Computed values

When SnZnS2 (R3m) (+1.2% biaxial strain in the (0001) plane) is calculated with LDA, the V/N is 23.3 Å³ per atom. When cubic double perovskite Ba2YNbO6 is calculated with r²SCAN, the V/N is 15.1 Å³ per atom. Measurements on it find a volume of 14.99 Å³/atom (diffraction). We ran r²SCAN on Nb2CrSe4 (C2/m) (+2% uniaxial strain along [100]) (remark: doubtful) and found that its V/N is 19.1 Å³ per atom. As measured, unstrained Nb2CrSe4 (C2/m) has a volume of 19.17 Å³/atom (diffraction). We ran PET-OMAD-S (machine-learned potential) on NaC (#142) and found that its V/N is 17.7 Å³ per atom. In experiments on it, the volume is 18.01 Å³/atom (diffraction). When ordered Mg0.5Zn0.5S (#115) is calculated with PBEsol, the V/N is 20.8 Å³ per atom. When olivine FePO4 (#62) is calculated with r²SCAN (remark: not the ground state), the V/N is 11.0 Å³ per atom. When FePO4 (Pnma) is measured, the volume is 11.32 Å³/atom (diffraction). When GeSc2Te4 (#22) is calculated with PET-OMat-S (machine-learned potential), the V/N is 29.5 Å³ per atom. We ran PET-OMat-S (machine-learned potential) on InBi (F-43m) (+1% biaxial strain in the (110) plane) and found that its V/N is 40.9 Å³ per atom. When unstrained InBi (P4/nmm) is measured, the volume is 29.88 Å³/atom (diffraction). We ran r²SCAN on AuGa2 (P-3m1) and found that its V/N is 17.9 Å³ per atom. In the lab, AuGa2 (Fm-3m) shows a volume of 18.57 Å³/atom (diffraction). We ran PET-OMAD-S (machine-learned potential) on ordered InP0.8As0.2 (#119) and found that its V/N is 26.0 Å³ per atom. We ran CHGNet 0.3.0 (machine-learned potential) on MgHgF4 (Cmmm) (-0.8% biaxial strain in the (100) plane) and found that its V/N is 14.3 Å³ per atom. We ran GFN1-xTB (tight binding) on Ru11Ir (#25) and found that its V/N is 14.1 Å³ per atom. When SrLiSn (#194) is calculated with MACE-MPA-0 (machine-learned potential), the V/N is 29.0 Å³ per atom. We ran PET-MAD-S 1.6 (machine-learned potential) on NaInCl4 (#166) (at 1.5 GPa) and found that its V/N is 23.1 Å³ per atom. We ran PET-OMat-S (machine-learned potential) on Ir3Ni3GeSi2 (#174) (-1.5% biaxial strain in the (0001) plane) and found that its V/N is 12.6 Å³ per atom. We ran PBEsol on Re3MoO12 (I4mm) (at 6 GPa) and found that its V/N is 12.9 Å³ per atom.